CoAsS [Pmn21], started as Pmn21
functional: HSEsol
calculated minimum direct band gap: 1.714 eV

Ni4 Pt1 Ti1 [F-43m], 10 GPa
functional: r²SCAN+rVV10
N(E) within ~0.2 eV of E<sub>F</sub>: 0.876 states/eV per atom

La2Cu2PbSn [P-6m2], -1.6% biaxial strain in the (0001) plane
functional: PET-OMAD-S (machine-learned potential)
average volume per atom: 23.8 Å³ per atom

Au1 Pd1 [R-3m]
functional: GGA-PBEsol
average volume per atom: 15.7 Å³ per atom

Na2InAlSe4 [I-4]
functional: HSE
calculated minimum direct band gap: 3.001 eV
orientationally averaged effective hole mass (harmonic average): 0.635 m_0

Ge3 N8 Si3 [R3], +0.75% isotropic strain within the (0001) plane
functional: PET-MAD-S 1.6+D3(BJ) (machine-learned potential)
E<sub>strain</sub>: 2.005 meV per atom
average in-plane normal stress (+ tensile, − compressive): 4.138 GPa

Ni1 Os1 Sc2 [P4/mmm]
functional: HSE
calculated band gap: 0.00 eV

ZrO2 [Pca21]
functional: GW (G₀W₀@PBE)
calculated minimum direct band gap: 5.499 eV
experiment: ZrO2 (monoclinic, P21/c): smallest direct gap = 5.3 eV (electron energy loss spectroscopy)

As1 Co4 P3 Te4 [Cm]
functional: GGA-PBEsol
calculated band gap: 0.00 eV

Br2 Cl2 Cs2 Mg1 [I4/mmm]
functional: LDA
calculated minimum direct band gap: 4.457 eV

Cr1 Ga1 Ir1 [P3m1]
functional: HSE
magnetic moment per atom: 1.12 μ_B/atom

nickel thioindate (NiIn<sub>2</sub>S<sub>4</sub>) [I-4]
functional: GGA-PBEsol
magnetic moment per atom: 0.28 μ_B/atom

Ga1 Sb1 Se1 Te2 [R3m]
functional: LDA
formation enthalpy: -0.19 eV per atom

Au1 Cd2 [Immm]
functional: PET-OMat-S (machine-learned potential)
lowest ω<sub>opt</sub>(Γ) (< 0 if imaginary): 73.99 cm⁻¹

Sc2NiAl3 [R-3m]
functional: GGA-PBEsol
formation enthalpy: -0.57 eV per atom

Cd1 Sc2 Zr1 [P4/mmm], +2.25% (001) biaxial strain, out-of-plane dimension fixed
functional: HSE
N(E) within ~0.2 eV of E<sub>F</sub>: 0.549 states/eV per atom
mean carrier speed at the Fermi energy: 3.648 10⁵ m/s

Rb2SrSn2S4 [C2/m], +1% biaxial strain in the (001) plane
functional: HSE
a: 18.02 Å
unit-cell edge length b: 4.173 Å
c: 8.431 Å
volumetric mass density: 3.662 g/cc
average nearest-neighbor distance ⟨d<sub>NN</sub>⟩: 2.761 Å
shortest S–neighbor distance in the first coordination shell: 2.499 Å

Mn1 Mo3 V4 [P4/mmm]
functional: GGA-PBEsol
R at 589 nm: 58.90 %
refractive index at 589 nm: 3.509
Im(ñ) at 589 nm: 3.718
refractive index at 193 nm: 0.760
Im(ñ) at 193 nm: 2.463

bismuth nickel oxide (BiNiO<sub>3</sub>) [R3c], uniaxial [0001] strain of +2%
functional: GGA-PBEsol
average volume per atom: 11.2 Å³ per atom

Ga1 O3 Si1 [P-31m]
functional: HSE
calculated band gap: 5.41 eV

N5 Nb2 Ti1 Zr2 [R3m]
functional: GGA-PBEsol
average volume per atom: 10.7 Å³ per atom

Ba1 O6 Sr1 Zr2 [I-42m]
functional: LDA
remark: doubtful: it includes the strain energy of another functional's geometry
formation enthalpy: -3.67 eV per atom

Co2 Cu1 Zr3 [P4/mmm], +0.5% isotropic strain within the (001) plane
functional: r²SCAN
a: 3.216 Å
c: 9.488 Å
volumetric mass density: 7.703 g/cc
average nearest-neighbor distance ⟨d<sub>NN</sub>⟩: 2.758 Å
shortest Co–neighbor distance in the first coordination shell: 2.743 Å
maximum first-shell bond length around cobalt: 3.216 Å

Au1 La1 O2 [Pnnm]
functional: GGA-PBEsol
formation enthalpy: -2.12 eV per atom

Ir1 La1 Pd1 [Imma]
functional: HSE
average volume per atom: 19.2 Å³ per atom

titanium(II) telluride (TiTe) [P-6m2], fixed ZrTe cell
functional: HSE
calculated band gap: 0.00 eV

Zn3Hg2S4Se [I-4m2]
functional: Stillinger-Weber (force field)
remark: without LO-TO splitting
highest phonon wavenumber at q = 0 (without LO–TO splitting): 451 cm⁻¹

K4HgP2 [R-3m], +0.5% biaxial strain in the (11-20) plane
functional: GGA-PBEsol
electron effective mass m*: 0.29 m_0

MnRhAgSn [F-43m]
functional: r²SCAN
calculated band gap: 0.00 eV

C2 O6 S2 Sb2 [C2/c], 6 GPa
functional: optB88-vdW
calculated band gap: 1.18 eV

CsOsF6 [R-3m]
functional: LDA
average volume per atom: 16.4 Å³ per atom

P3 Rb1 Zn4 [R-3m]
functional: MACE-MPA-0 (machine-learned potential)
lowest ω<sub>opt</sub>(Γ) (< 0 if imaginary): 44.36 cm⁻¹